Relaxed structures from a DFT study of W on Bi's site in Bi2Te3 (R-3m)

They can include metastable forms and reference structures, such as a clean host or a free molecule. Learned potentials proposed many of the starting structures, and made any amorphous part.

A periodic cell (Bi37Te57W, charge +3), relaxed in r2SCAN+rVV10:
95
Lattice="-4.3949 10.1496 -10.4599 -15.3822 3.8061 0 -4.3949 12.687 10.4599" pbc="T T T"
Bi -8.812 12.644 -8.416
Bi -17.589 12.683 -8.437
Bi -13.224 12.671 -8.436
Te -4.401 7.619 -6.715
Te -15.4 11.408 -6.717
Te -11.014 11.406 -6.711
Te -6.598 11.41 -6.709
Te -17.583 15.227 -6.72
Te -13.173 15.238 -6.736
Te -8.802 15.203 -6.729
Te -10.993 6.347 -3.786
Te -6.602 6.368 -3.77
Te -13.182 10.144 -3.781
Te -8.788 10.15 -3.768
Te -17.586 10.162 -3.782
Te -4.407 10.15 -3.802
Te -10.965 13.941 -3.76
Te -6.59 13.947 -3.772
Te -15.392 13.952 -3.781
Te -17.597 17.752 -3.781
Te -13.212 17.751 -3.77
Te -8.797 17.785 -3.823
Bi -13.192 5.082 -2.084
Bi -8.814 5.083 -2.055
Bi -4.408 5.061 -2.099
Bi -15.378 8.885 -2.072
Bi -6.606 8.892 -2.074
Bi -17.607 12.695 -2.089
Bi -13.222 12.667 -2.058
Bi -8.812 12.702 -2.085
Bi -19.794 16.486 -2.07
Bi -15.393 16.508 -2.091
Bi -10.959 16.544 -2.094
Bi -6.577 16.51 -2.066
Bi -17.61 20.314 -2.066
Bi -13.166 20.336 -2.078
Bi -8.756 20.306 -2.069
Bi -10.993 8.864 -2.049
Te -10.995 3.811 -0.023
Te -6.596 3.836 0.006
Te -2.216 3.824 0.001
Te -13.196 7.606 -0.026
Te -8.793 7.626 -0.013
Te -15.389 11.414 -0.037
Te -10.978 11.418 0.01
Te -13.207 15.221 -0.002
Te -8.803 15.209 0.005
Te -19.801 19.037 -0.044
Te -15.407 19.024 -0.024
Te -11.002 19.025 -0.027
Te -21.993 22.838 -0.033
Te -17.6 22.849 -0.035
Te -13.204 22.836 -0.022
Te -4.405 7.913 0.183
Te -6.354 11.28 0.184
Te -17.825 15.089 0.164
Bi -15.339 14.026 1.949
Bi -15.39 6.32 2.03
Bi -11.008 6.346 2.004
Bi -6.598 6.265 1.965
Bi -17.628 10.061 1.956
W -4.419 10.125 1.951
Bi -13.233 10.159 2.013
Bi -8.862 10.189 1.976
Bi -6.668 13.964 1.971
Bi -17.521 17.779 1.956
Bi -13.161 17.796 2.042
Bi -8.798 17.78 2.031
Bi -19.794 21.55 2.019
Bi -15.389 21.576 2.028
Bi -10.992 21.573 2.03
Bi -11.015 13.977 2.059
Te -6.327 9.045 3.443
Te -17.869 12.858 3.42
Te -19.782 16.182 3.417
Te -15.434 8.892 3.718
Te -10.992 8.901 3.724
Te -13.245 12.706 3.729
Te -8.811 12.701 3.744
Te -15.389 16.508 3.72
Te -6.602 16.467 3.725
Te -17.598 20.27 3.718
Te -10.995 16.52 3.761
Te -13.197 20.318 3.751
Te -6.583 11.409 6.638
Te -17.607 15.219 6.636
Te -15.405 11.429 6.66
Te -10.999 11.429 6.669
Te -13.194 15.24 6.677
Te -8.802 15.263 6.699
Te -19.79 19.018 6.662
Bi -11.019 13.929 8.394
Bi -6.567 13.924 8.365
Bi -15.393 13.972 8.375
Te -4.412 12.694 10.432

A periodic cell (Bi37Te57W, charge +1, atomic moments summing to 1.8 μB), relaxed in r2SCAN+rVV10 with forces of up to 0.10 eV/Å left:
95
Lattice="-4.3949 10.1496 -10.4599 -15.3822 3.8061 0 -4.3949 12.687 10.4599" pbc="T T T"
Bi -17.59 12.686 -8.408
Bi -13.203 12.684 -8.411
Bi -8.798 12.676 -8.407
Te -4.404 7.611 -6.696
Te -15.393 11.414 -6.695
Te -10.999 11.408 -6.698
Te -6.598 11.416 -6.692
Te -17.582 15.232 -6.697
Te -13.168 15.242 -6.699
Te -8.793 15.22 -6.69
Te -10.985 6.343 -3.758
Te -13.181 10.143 -3.757
Te -4.397 10.149 -3.764
Te -17.58 10.151 -3.758
Te -15.374 13.953 -3.757
Te -6.592 13.954 -3.75
Te -17.584 17.761 -3.758
Te -8.806 17.778 -3.774
Te -6.595 6.354 -3.742
Te -8.786 10.149 -3.747
Te -10.959 13.94 -3.736
Te -13.196 17.754 -3.745
Bi -13.186 5.073 -2.053
Bi -4.397 5.063 -2.058
Bi -17.578 12.688 -2.055
Bi -8.804 12.698 -2.059
Bi -15.365 16.508 -2.07
Bi -8.79 20.308 -2.05
Bi -8.799 5.082 -2.025
Bi -15.371 8.875 -2.048
Bi -10.986 8.874 -2.025
Bi -6.597 8.888 -2.04
Bi -13.192 12.669 -2.015
Bi -19.782 16.496 -2.044
Bi -10.968 16.509 -2.019
Bi -6.599 16.514 -2.042
Bi -17.599 20.31 -2.045
Bi -13.178 20.327 -2.047
Te -0.01 0.007 0.003
Te -10.993 3.811 0.01
Te -6.591 3.823 0.013
Te -2.205 3.806 -0.001
Te -13.188 7.61 0.004
Te -8.787 7.618 0.007
Te -15.382 11.409 -0.011
Te -10.978 11.42 0.012
Te -13.2 15.223 -0.003
Te -8.802 15.215 0.01
Te -19.795 19.038 -0.013
Te -15.399 19.028 -0.012
Te -10.999 19.027 0.004
Te -21.992 22.838 0.001
Te -17.593 22.845 -0.002
Te -13.199 22.835 0.006
Te -17.795 15.1 0.148
Te -4.396 7.866 0.157
Te -6.387 11.3 0.161
W -4.413 10.146 1.865
Bi -15.396 6.345 2.05
Bi -6.577 6.325 2.029
Bi -10.993 6.35 2.042
Bi -17.616 10.143 2.03
Bi -13.202 10.155 2.048
Bi -8.798 10.171 2.043
Bi -6.621 13.933 2.03
Bi -15.4 13.977 2.023
Bi -17.566 17.75 2.008
Bi -8.801 17.757 2.049
Bi -19.798 21.553 2.042
Bi -15.398 21.562 2.045
Bi -10.998 21.568 2.049
Bi -11.016 13.961 2.06
Bi -13.192 17.766 2.053
Te -6.337 9.031 3.48
Te -17.841 12.831 3.477
Te -19.78 16.2 3.467
Te -17.602 20.268 3.75
Te -15.41 8.905 3.759
Te -10.98 8.896 3.766
Te -13.233 12.698 3.764
Te -8.808 12.699 3.773
Te -15.399 16.494 3.757
Te -11.004 16.502 3.772
Te -6.596 16.468 3.759
Te -13.199 20.303 3.765
Te -15.409 11.432 6.692
Te -10.994 11.432 6.696
Te -6.592 11.418 6.679
Te -17.6 15.219 6.679
Te -13.196 15.229 6.707
Te -8.798 15.259 6.728
Te -19.781 19.008 6.692
Bi -11.014 13.95 8.433
Bi -15.398 13.967 8.411
Bi -6.575 13.954 8.428

A periodic cell (Bi37Te57W, atomic moments summing to 2.6 μB), relaxed in r2SCAN+rVV10:
95
Lattice="-4.3949 10.1496 -10.4599 -15.3822 3.8061 0 -4.3949 12.687 10.4599" pbc="T T T"
Bi -17.586 12.686 -8.414
Bi -13.192 12.696 -8.416
Bi -8.797 12.688 -8.417
Te -4.401 7.61 -6.701
Te -15.387 11.421 -6.698
Te -10.994 11.417 -6.705
Te -6.599 11.421 -6.701
Te -17.582 15.229 -6.7
Te -13.172 15.247 -6.696
Te -8.789 15.232 -6.703
Te -10.983 6.344 -3.76
Te -13.18 10.149 -3.759
Te -17.581 10.157 -3.753
Te -4.391 10.153 -3.76
Te -8.801 17.765 -3.763
Te -6.586 6.351 -3.745
Te -8.78 10.152 -3.748
Te -10.951 13.939 -3.735
Te -15.372 13.956 -3.748
Te -6.59 13.952 -3.746
Te -13.193 17.745 -3.736
Te -17.575 17.757 -3.749
Bi -13.185 5.071 -2.052
Bi -15.366 16.498 -2.05
Bi -8.791 5.078 -2.033
Bi -4.39 5.076 -2.043
Bi -15.374 8.873 -2.048
Bi -10.983 8.878 -2.033
Bi -6.584 8.89 -2.034
Bi -17.573 12.694 -2.04
Bi -13.178 12.673 -2.013
Bi -8.79 12.691 -2.044
Bi -19.774 16.497 -2.037
Bi -10.969 16.494 -2.008
Bi -6.6 16.506 -2.035
Bi -17.59 20.309 -2.042
Bi -13.191 20.31 -2.031
Bi -8.795 20.301 -2.05
Te -0.005 0.005 0.003
Te -10.989 3.808 0.003
Te -6.591 3.814 -0.001
Te -2.201 3.807 -0.004
Te -13.185 7.611 -0.002
Te -8.788 7.614 -0.001
Te -15.376 11.409 -0.012
Te -10.977 11.417 0.005
Te -13.192 15.223 0.001
Te -8.796 15.211 0.011
Te -19.785 19.037 -0.003
Te -15.396 19.027 -0.006
Te -10.989 19.027 0.007
Te -21.982 22.837 0.002
Te -17.587 22.841 0.002
Te -13.197 22.832 0.008
Te -4.392 7.825 0.131
Te -6.411 11.314 0.138
Te -17.759 15.122 0.133
W -4.399 10.147 1.811
Bi -10.987 6.347 2.044
Bi -15.391 6.351 2.047
Bi -6.578 6.363 2.038
Bi -8.768 10.148 2.047
Bi -17.599 10.163 2.034
Bi -6.59 13.928 2.044
Bi -15.411 13.954 2.038
Bi -17.598 17.74 2.038
Bi -8.794 17.748 2.048
Bi -13.201 17.756 2.044
Bi -19.791 21.558 2.047
Bi -15.403 21.554 2.047
Bi -10.998 21.565 2.045
Bi -13.185 10.147 2.05
Bi -11.007 13.946 2.057
Te -6.334 9.028 3.498
Te -17.841 12.833 3.49
Te -19.78 16.19 3.494
Te -15.395 8.903 3.762
Te -10.971 8.879 3.768
Te -13.219 12.681 3.77
Te -8.792 12.685 3.766
Te -15.399 16.485 3.758
Te -11 16.494 3.764
Te -6.586 16.473 3.766
Te -17.605 20.278 3.766
Te -13.196 20.298 3.762
Te -15.406 11.427 6.695
Te -10.988 11.427 6.704
Te -6.6 11.414 6.697
Te -17.591 15.219 6.687
Te -13.189 15.224 6.704
Te -8.794 15.261 6.73
Te -19.782 19.006 6.693
Bi -15.395 13.962 8.412
Bi -11.004 13.963 8.44
Bi -6.585 13.951 8.433

A periodic cell (Bi37Te57W, charge +2, atomic moments summing to 1 μB), relaxed in r2SCAN+rVV10:
95
Lattice="-4.3949 10.1496 -10.4599 -15.3822 3.8061 0 -4.3949 12.687 10.4599" pbc="T T T"
Bi -17.586 12.687 -8.416
Bi -13.206 12.676 -8.412
Bi -8.788 12.669 -8.404
Te -4.397 7.616 -6.7
Te -15.388 11.411 -6.7
Te -10.996 11.411 -6.698
Te -6.589 11.415 -6.691
Te -17.576 15.23 -6.703
Te -13.155 15.242 -6.715
Te -8.794 15.22 -6.699
Te -10.984 6.346 -3.765
Te -6.589 6.357 -3.751
Te -13.175 10.144 -3.762
Te -8.783 10.15 -3.751
Te -4.393 10.148 -3.781
Te -17.573 10.16 -3.759
Te -15.375 13.953 -3.768
Te -6.579 13.952 -3.757
Te -17.583 17.759 -3.77
Te -13.199 17.754 -3.753
Te -8.799 17.786 -3.793
Te -10.955 13.938 -3.737
Bi -13.183 5.076 -2.058
Bi -4.394 5.061 -2.069
Bi -6.596 8.885 -2.051
Bi -17.584 12.694 -2.07
Bi -8.8 12.7 -2.066
Bi -19.775 16.494 -2.062
Bi -15.364 16.517 -2.081
Bi -13.156 20.336 -2.061
Bi -8.771 20.317 -2.056
Bi -8.799 5.086 -2.037
Bi -15.367 8.877 -2.046
Bi -10.983 8.869 -2.034
Bi -13.206 12.669 -2.033
Bi -10.947 16.523 -2.038
Bi -6.585 16.518 -2.048
Bi -17.602 20.319 -2.049
Te -0.006 0.009 -0.004
Te -10.986 3.814 0.005
Te -6.583 3.839 0.022
Te -2.201 3.807 -0.003
Te -13.183 7.613 0.002
Te -8.781 7.623 0.005
Te -15.38 11.412 -0.013
Te -10.966 11.418 0.023
Te -13.203 15.223 0.006
Te -8.802 15.218 0.007
Te -19.795 19.038 -0.025
Te -15.4 19.027 -0.012
Te -10.993 19.033 -0.01
Te -21.985 22.84 -0.011
Te -17.589 22.847 -0.014
Te -13.198 22.838 0
Te -4.39 7.888 0.173
Te -6.365 11.296 0.175
Te -17.819 15.09 0.175
W -4.435 10.141 1.895
Bi -15.391 6.344 2.046
Bi -10.996 6.346 2.031
Bi -6.578 6.295 1.992
Bi -17.613 10.134 2.025
Bi -13.22 10.159 2.042
Bi -8.829 10.186 2.007
Bi -6.622 13.947 2.028
Bi -15.367 14.007 2.005
Bi -17.534 17.77 1.989
Bi -13.169 17.788 2.049
Bi -8.789 17.767 2.044
Bi -19.792 21.552 2.036
Bi -15.385 21.575 2.043
Bi -10.989 21.573 2.046
Bi -11.005 13.98 2.063
Te -19.771 16.197 3.45
Te -6.31 9.052 3.474
Te -17.851 12.85 3.452
Te -10.974 8.907 3.747
Te -15.383 16.511 3.745
Te -17.593 20.268 3.738
Te -15.41 8.903 3.759
Te -13.235 12.711 3.753
Te -8.805 12.7 3.765
Te -10.992 16.518 3.769
Te -6.591 16.476 3.758
Te -13.191 20.313 3.765
Te -15.405 11.438 6.682
Te -10.994 11.433 6.687
Te -6.581 11.418 6.663
Te -17.595 15.227 6.666
Te -13.19 15.238 6.699
Te -8.793 15.263 6.719
Te -19.777 19.015 6.686
Bi -11.011 13.937 8.415
Bi -15.393 13.975 8.4
Bi -6.566 13.961 8.415

A periodic cell (Bi19Te30W, charge +3), relaxed in HSE06 with forces of up to 0.11 eV/Å left:
50
Lattice="-10.9873 3.8061 0 -2.1975 6.3435 -10.4599 -2.1975 -8.8809 -10.4599" pbc="T T T"
Te -4.411 -2.504 -20.867
Bi -8.75 -0.157 -18.985
Bi -13.157 -0.014 -18.855
Te -10.936 -1.251 -17.161
Te -13.211 2.529 -17.222
Te -6.603 -1.336 -17.146
Te -4.367 -2.461 -14.269
Te -13.179 -2.471 -14.214
Te -8.754 -2.5 -14.228
Te -10.959 1.278 -14.166
Te -6.562 1.308 -14.17
Te -13.165 5.11 -14.184
Te -8.779 5.116 -14.203
Bi -13.251 0.026 -12.563
Bi -10.93 3.881 -12.56
Bi -10.97 -3.795 -12.488
Bi -6.58 -3.778 -12.537
Bi -8.832 -0.003 -12.532
Bi -4.407 0.024 -12.451
Bi -6.561 3.807 -12.52
Bi -13.159 7.585 -12.504
Te -8.772 -5.075 -10.48
Te -10.987 -1.261 -10.443
Te -4.397 2.542 -10.445
Te -8.784 2.559 -10.4
Te -11.02 6.315 -10.425
Te -6.606 6.334 -10.407
Te -4.39 -4.793 -10.282
Te -6.323 -1.433 -10.259
Te -2.498 -1.394 -10.156
Bi -2.252 -6.484 -8.517
Bi -8.881 -2.446 -8.521
Bi -10.951 1.375 -8.464
W -4.358 -2.602 -8.419
Bi -6.64 1.249 -8.446
Bi -2.185 1.27 -8.365
Bi -4.398 4.999 -8.337
Bi -8.782 5.06 -8.331
Te -6.327 -3.676 -7.106
Te -2.47 -3.639 -6.988
Te -4.443 -0.333 -6.933
Te -8.851 -0.014 -6.729
Te -6.612 3.709 -6.651
Te -11.005 3.776 -6.633
Te -2.181 3.769 -6.644
Te -2.185 -1.209 -3.775
Te -4.382 2.565 -3.777
Te -8.777 2.574 -3.747
Bi -2.206 1.287 -2.097
Bi -6.599 1.335 -2.014

A periodic cell (Bi19Te30W, charge +1, net moment 2 μB), relaxed in HSE06 with forces of up to 0.17 eV/Å left:
50
Lattice="-10.9873 3.8061 0 -2.1975 6.3435 -10.4599 -2.1975 -8.8809 -10.4599" pbc="T T T"
Bi -13.176 -0.009 -18.853
Bi -8.763 -0.029 -18.896
Te -10.973 -1.264 -17.151
Te -13.206 2.522 -17.191
Te -6.601 -1.316 -17.147
Te -13.183 -2.494 -14.22
Te -8.75 -2.501 -14.223
Te -4.36 -2.483 -14.247
Te -6.575 1.314 -14.199
Te -13.158 5.121 -14.179
Te -8.814 5.1 -14.18
Te -10.965 1.281 -14.142
Bi -10.982 -3.786 -12.489
Bi -6.568 -3.795 -12.545
Bi -13.203 -0.005 -12.502
Bi -8.818 0.021 -12.528
Bi -4.4 0.016 -12.483
Bi -6.6 3.808 -12.474
Bi -10.962 3.883 -12.499
Bi -13.176 7.625 -12.493
Te -8.782 -5.072 -10.472
Te -10.981 -1.265 -10.469
Te -2.211 -8.852 -10.434
Te -8.774 2.545 -10.422
Te -4.401 2.53 -10.444
Te -10.999 6.339 -10.439
Te -6.592 6.346 -10.441
Te -4.404 -4.854 -10.32
Te -6.375 -1.415 -10.322
Te -2.379 -1.34 -10.271
W -4.397 -2.537 -8.62
Bi -2.223 -6.389 -8.47
Bi -8.768 -2.519 -8.417
Bi -6.631 1.226 -8.417
Bi -11.018 1.294 -8.417
Bi -2.201 1.252 -8.382
Bi -4.391 5.038 -8.374
Bi -8.784 5.066 -8.374
Te -6.341 -3.693 -7.005
Te -2.49 -3.672 -7.015
Te -4.414 -0.333 -6.937
Te -8.837 -0.044 -6.678
Te -6.608 3.717 -6.685
Te -11.006 3.766 -6.663
Te -2.208 3.775 -6.657
Te -2.191 -1.222 -3.76
Te -4.378 2.563 -3.779
Te -8.772 2.572 -3.748
Bi -2.208 1.264 -2.077
Bi -6.592 1.315 -2.005

A periodic cell (Bi19Te30W, net moment 3 μB), relaxed in HSE06 with forces of up to 0.11 eV/Å left:
50
Lattice="-10.9873 3.8061 0 -2.1975 6.3435 -10.4599 -2.1975 -8.8809 -10.4599" pbc="T T T"
Bi -13.184 0 -18.851
Bi -8.767 -0.019 -18.892
Te -10.979 -1.27 -17.154
Te -13.195 2.523 -17.179
Te -6.598 -1.295 -17.15
Te -13.18 -2.497 -14.214
Te -8.759 -2.489 -14.222
Te -4.358 -2.487 -14.241
Te -6.571 1.322 -14.215
Te -13.158 5.12 -14.172
Te -8.817 5.092 -14.18
Te -10.966 1.283 -14.145
Bi -10.984 -3.79 -12.49
Bi -6.566 -3.781 -12.521
Bi -13.195 -0.006 -12.491
Bi -8.806 0.029 -12.539
Bi -4.398 0.014 -12.488
Bi -6.607 3.813 -12.466
Bi -10.958 3.874 -12.488
Bi -13.182 7.643 -12.472
Te -2.205 -8.873 -10.458
Te -8.785 -5.079 -10.476
Te -10.978 -1.26 -10.476
Te -4.406 2.53 -10.444
Te -8.79 2.553 -10.435
Te -10.994 6.341 -10.441
Te -6.593 6.334 -10.45
Te -4.405 -4.882 -10.342
Te -6.409 -1.385 -10.339
Te -2.374 -1.333 -10.297
W -4.394 -2.545 -8.66
Bi -2.208 -6.336 -8.437
Bi -8.756 -2.53 -8.421
Bi -6.607 1.219 -8.395
Bi -2.215 1.232 -8.379
Bi -11.035 1.27 -8.413
Bi -8.787 5.054 -8.383
Bi -4.391 5.051 -8.378
Te -6.346 -3.712 -7.018
Te -2.467 -3.697 -6.972
Te -4.42 -0.313 -6.927
Te -8.84 -0.056 -6.683
Te -6.602 3.739 -6.668
Te -11.012 3.76 -6.668
Te -2.215 3.769 -6.664
Te -2.186 -1.219 -3.752
Te -8.768 2.573 -3.752
Te -4.374 2.561 -3.773
Bi -2.208 1.26 -2.071
Bi -6.591 1.308 -2.013

A periodic cell (Bi19Te30W, charge +2, net moment 1 μB), relaxed in HSE06 with forces of up to 0.14 eV/Å left:
50
Lattice="-10.9873 3.8061 0 -2.1975 6.3435 -10.4599 -2.1975 -8.8809 -10.4599" pbc="T T T"
Te -4.41 -2.503 -20.884
Bi -8.744 -0.11 -18.96
Bi -13.156 -0.003 -18.863
Te -10.944 -1.263 -17.171
Te -13.2 2.514 -17.182
Te -6.598 -1.333 -17.15
Te -4.362 -2.475 -14.252
Te -13.178 -2.476 -14.215
Te -8.756 -2.499 -14.225
Te -10.956 1.277 -14.178
Te -6.576 1.311 -14.192
Te -13.169 5.117 -14.203
Te -8.792 5.109 -14.206
Bi -10.946 3.88 -12.561
Bi -10.973 -3.778 -12.472
Bi -6.571 -3.782 -12.543
Bi -13.206 -0.003 -12.53
Bi -8.828 0.008 -12.523
Bi -4.407 0.023 -12.462
Bi -6.594 3.789 -12.494
Bi -13.177 7.605 -12.516
Te -8.779 -5.075 -10.475
Te -10.983 -1.266 -10.46
Te -4.408 2.534 -10.443
Te -8.787 2.554 -10.428
Te -11.019 6.324 -10.433
Te -6.594 6.354 -10.418
Te -4.39 -4.819 -10.306
Te -6.377 -1.416 -10.309
Te -2.439 -1.377 -10.207
Bi -2.223 -6.441 -8.493
W -4.397 -2.513 -8.526
Bi -8.797 -2.497 -8.43
Bi -6.664 1.245 -8.45
Bi -11.013 1.305 -8.395
Bi -2.189 1.265 -8.384
Bi -4.392 5.021 -8.361
Bi -8.79 5.05 -8.366
Te -6.314 -3.692 -7.027
Te -2.5 -3.675 -7
Te -4.447 -0.305 -6.924
Te -8.843 -0.039 -6.669
Te -6.612 3.714 -6.679
Te -2.185 3.764 -6.665
Te -11.003 3.779 -6.646
Te -2.199 -1.221 -3.78
Te -4.383 2.56 -3.784
Te -8.777 2.578 -3.749
Bi -2.21 1.265 -2.094
Bi -6.602 1.338 -2.017

A periodic cell (Bi19Te30W, charge -3), relaxed in HSE06:
50
Lattice="-10.9873 3.8061 0 -2.1975 6.3435 -10.4599 -2.1975 -8.8809 -10.4599" pbc="T T T"
Bi -13.178 -0.012 -18.897
Bi -8.752 -0.039 -18.906
Te -10.972 -1.273 -17.189
Te -6.566 -1.289 -17.185
Te -13.16 2.506 -17.15
Te -8.717 -2.453 -14.228
Te -4.342 -2.497 -14.216
Te -13.132 -2.433 -14.239
Te -6.52 1.316 -14.231
Te -8.864 5.039 -14.193
Te -13.13 5.127 -14.184
Te -10.912 1.245 -14.135
Bi -10.973 -3.771 -12.513
Bi -6.529 -3.826 -12.492
Bi -8.722 -0.011 -12.532
Bi -4.348 -0.002 -12.488
Bi -10.966 3.76 -12.482
Bi -13.214 7.66 -12.516
Bi -13.151 0.006 -12.437
Bi -6.654 3.788 -12.439
Te -8.775 -5.096 -10.502
Te -10.946 -1.244 -10.505
Te -4.402 2.542 -10.472
Te -6.567 6.326 -10.522
Te -11.01 6.37 -10.458
Te -8.79 2.565 -10.447
Te -4.385 -4.862 -10.331
Te -6.36 -1.399 -10.304
Te -2.429 -1.333 -10.201
W -4.387 -2.616 -8.561
Bi -2.113 -6.33 -8.369
Bi -8.738 -2.555 -8.407
Bi -6.586 1.208 -8.353
Bi -11.003 1.251 -8.363
Bi -4.37 5.039 -8.429
Bi -8.786 5.057 -8.444
Bi -2.213 1.265 -8.347
Te -6.292 -3.737 -7.06
Te -2.552 -3.658 -6.995
Te -4.424 -0.531 -6.982
Te -8.82 -0.072 -6.665
Te -11.005 3.776 -6.683
Te -6.582 3.756 -6.69
Te -2.224 3.783 -6.664
Te -2.225 -1.171 -3.785
Te -8.751 2.609 -3.794
Te -4.356 2.557 -3.767
Bi -2.211 1.271 -2.078
Bi -6.661 1.246 -2.014
Te -10.96 3.808 -0.053

A periodic cell (Bi19Te30W, charge -3), relaxed in HSE06:
50
Lattice="-10.9873 3.8061 0 -2.1975 6.3435 -10.4599 -2.1975 -8.8809 -10.4599" pbc="T T T"
Bi -13.171 -0.004 -18.895
Bi -8.744 -0.021 -18.912
Te -10.96 -1.26 -17.191
Te -6.571 -1.299 -17.178
Te -13.171 2.512 -17.164
Te -8.722 -2.458 -14.226
Te -4.335 -2.492 -14.222
Te -13.135 -2.444 -14.235
Te -6.525 1.311 -14.204
Te -8.865 5.027 -14.17
Te -13.134 5.139 -14.188
Te -10.89 1.262 -14.15
Bi -10.977 -3.771 -12.508
Bi -6.532 -3.829 -12.509
Bi -13.143 -0.005 -12.456
Bi -8.74 -0.013 -12.534
Bi -4.341 -0.001 -12.498
Bi -10.981 3.773 -12.469
Bi -13.204 7.661 -12.512
Bi -6.651 3.776 -12.428
Te -13.159 -5.059 -10.497
Te -8.77 -5.088 -10.498
Te -10.942 -1.247 -10.484
Te -4.387 2.543 -10.463
Te -6.574 6.336 -10.51
Te -4.375 -4.906 -10.382
Te -8.79 2.553 -10.422
Te -11.022 6.359 -10.443
Te -6.382 -1.387 -10.335
Te -2.413 -1.341 -10.227
W -4.405 -2.627 -8.616
Bi -2.138 -6.334 -8.387
Bi -8.734 -2.552 -8.399
Bi -6.575 1.206 -8.354
Bi -11.011 1.274 -8.355
Bi -2.212 1.253 -8.35
Bi -4.365 5.04 -8.428
Bi -8.777 5.075 -8.44
Te -6.313 -3.754 -7.022
Te -2.54 -3.679 -6.976
Te -4.431 -0.499 -6.94
Te -8.808 -0.058 -6.672
Te -10.987 3.783 -6.679
Te -6.587 3.76 -6.702
Te -2.21 3.775 -6.669
Te -2.218 -1.191 -3.777
Te -8.757 2.622 -3.79
Te -4.359 2.559 -3.776
Bi -2.221 1.247 -2.095
Bi -6.667 1.256 -2.016

A periodic cell (Bi19Te30W, charge +3), relaxed in DD-RSH-CAM with forces of up to 0.13 eV/Å left:
50
Lattice="-10.9873 3.8061 0 -2.1975 6.3435 -10.4599 -2.1975 -8.8809 -10.4599" pbc="T T T"
Te -4.413 -2.507 -20.868
Bi -8.753 -0.151 -18.974
Bi -13.159 -0.012 -18.846
Te -13.21 2.527 -17.193
Te -6.605 -1.335 -17.119
Te -10.938 -1.249 -17.131
Te -8.75 -2.5 -14.256
Te -4.366 -2.456 -14.301
Te -13.174 -2.47 -14.243
Te -10.962 1.279 -14.188
Te -6.559 1.31 -14.201
Te -13.166 5.11 -14.209
Te -8.774 5.124 -14.234
Bi -13.253 0.024 -12.57
Bi -10.929 3.879 -12.573
Bi -10.969 -3.794 -12.498
Bi -6.576 -3.778 -12.546
Bi -8.827 -0.004 -12.541
Bi -4.408 0.023 -12.46
Bi -6.562 3.808 -12.532
Bi -13.161 7.588 -12.515
Te -8.771 -5.075 -10.482
Te -10.987 -1.259 -10.445
Te -4.396 2.542 -10.445
Te -8.781 2.56 -10.399
Te -11.021 6.312 -10.425
Te -6.607 6.328 -10.409
Te -4.393 -4.796 -10.276
Te -6.33 -1.433 -10.259
Te -2.497 -1.39 -10.149
Bi -2.25 -6.472 -8.503
Bi -8.873 -2.452 -8.507
Bi -10.958 1.368 -8.45
W -4.364 -2.596 -8.417
Bi -6.636 1.244 -8.432
Bi -2.191 1.272 -8.349
Bi -4.401 5.003 -8.327
Bi -8.783 5.062 -8.319
Te -6.325 -3.685 -7.09
Te -2.48 -3.639 -6.972
Te -4.439 -0.345 -6.905
Te -8.854 -0.018 -6.699
Te -6.614 3.703 -6.624
Te -11.007 3.773 -6.603
Te -2.183 3.772 -6.614
Te -2.183 -1.208 -3.808
Te -8.773 2.576 -3.775
Te -4.379 2.567 -3.806
Bi -2.205 1.291 -2.104
Bi -6.596 1.332 -2.024

A periodic cell (Bi19Te30W, charge +1, net moment 2 μB), relaxed in DD-RSH-CAM with forces of up to 0.14 eV/Å left:
50
Lattice="-10.9873 3.8061 0 -2.1975 6.3435 -10.4599 -2.1975 -8.8809 -10.4599" pbc="T T T"
Bi -8.762 -0.03 -18.887
Bi -13.178 -0.008 -18.843
Te -13.205 2.521 -17.16
Te -10.973 -1.265 -17.122
Te -6.6 -1.317 -17.118
Te -13.18 -2.495 -14.25
Te -8.748 -2.499 -14.253
Te -4.36 -2.478 -14.277
Te -10.966 1.283 -14.167
Te -6.575 1.319 -14.235
Te -13.157 5.119 -14.205
Te -8.81 5.105 -14.21
Bi -6.565 -3.796 -12.554
Bi -10.981 -3.785 -12.5
Bi -13.203 -0.006 -12.512
Bi -8.812 0.021 -12.54
Bi -4.403 0.015 -12.492
Bi -6.6 3.805 -12.488
Bi -10.962 3.88 -12.508
Bi -13.178 7.624 -12.506
Te -8.78 -5.07 -10.471
Te -10.978 -1.264 -10.472
Te -2.212 -8.854 -10.437
Te -8.775 2.545 -10.422
Te -4.401 2.53 -10.444
Te -11 6.339 -10.439
Te -6.593 6.344 -10.442
Te -4.402 -4.86 -10.318
Te -6.382 -1.411 -10.321
Te -2.378 -1.337 -10.271
W -4.401 -2.537 -8.608
Bi -2.219 -6.383 -8.457
Bi -8.767 -2.517 -8.405
Bi -6.629 1.224 -8.404
Bi -11.022 1.289 -8.405
Bi -2.203 1.253 -8.37
Bi -4.392 5.039 -8.364
Bi -8.784 5.066 -8.361
Te -6.343 -3.7 -6.982
Te -2.493 -3.674 -6.984
Te -4.413 -0.331 -6.909
Te -6.609 3.714 -6.653
Te -8.84 -0.046 -6.645
Te -11.008 3.761 -6.634
Te -2.209 3.775 -6.627
Te -2.192 -1.222 -3.795
Te -8.771 2.575 -3.776
Te -4.376 2.563 -3.812
Bi -2.209 1.269 -2.087
Bi -6.591 1.315 -2.017
